First-principles data

We ran SevenNet-0 (machine-learned potential) on VMn2Ga (I4/mmm) and found that its V/N is 12.3 Å^3/atom. Experimentally, VMn2Ga (Fm-3m) has a volume of 14.15 Å³/atom (diffraction).
We ran DFT-PBEsol on BaZrAsPO8 (Cm) and found that its V/N is 15.4 Å^3/atom.
When tetragonal Hg2S5Sn2Zn (#119) is calculated with DFT-r2SCAN, the ρ is 5.341 g cm⁻³, the ⟨dNN⟩ is 2.568 angstrom, the unit-cell edge length a is 4.070 angstrom, the lattice constant c is 32.44 angstrom and the average Sn-site bond length (4 nearest neighbors) is 2.772 angstrom.
We ran DFT-PBEsol on y-YDS and found that its ε(0) is 9.9.
When L10 AuCu (-1% uniaxial strain along [100]) is calculated with DFT-r2SCAN, the density of electronic states g(E) within roughly 0.2 eV on either side of the Fermi level is 0.266 states/eV per atom, the avg. Fermi velocity vF is 10.23 10⁵ m/s, the E_strained − E_unstrained is 0.598 meV per atom and the tension-positive uniaxial stress is -1.404 GPa.
When NbRh (P4/mmm) (-0.8% biaxial strain in the (100) plane) is calculated with SCAN, the density of electronic states g(E) within roughly 0.2 eV on either side of the Fermi level is 0.760 states/eV per atom, the avg. Fermi velocity vF is 6.411 10⁵ m/s, the E_strained − E_unstrained is 3.406 meV per atom and the average of the two in-plane principal stresses (tension taken as positive) is -3.940 GPa.
We ran G0W0+BSE on tetragonal GeO8SiZr2 (#119) and found that its exciton binding energy (lowest direct state) is 0.874 eV, its energy of the lowest optically active exciton is 6.697 eV and its n(589 nm) with excitonic effects is 2.028.
We ran DFT (LDA) on trigonal CdO6PbTe (#149) and found that its V/N is 12.8 Å^3/atom.
When cubic AsCu3Se4 (#215) is calculated with DFT-r2SCAN (remark: without LO-TO splitting), the highest Γ-point phonon frequency is 214 cm-1.
We ran DFT-HSE06 on tetragonal germanium(IV) sulfide (GeS2) (#122) (+2.4% biaxial strain in the (110) plane, other dimensions held) and found that its ⟨dNN⟩ is 2.234 angstrom, its minimum first-shell coordination distance d_min of Ge is 2.234 angstrom and its longest Ge bond length in the first coordination shell is 2.235 angstrom.
We ran MS-B86bl on cubic HfNiPtZn (#216) (+2% biaxial strain in the (111) plane) and found that its theoretical band gap is 0.00 eV.
We ran DFT-PBEsol on orthorhombic Ca2MgSe3 (#71) (remark: without LO-TO splitting) and found that its highest Γ-point phonon frequency is 227 cm-1.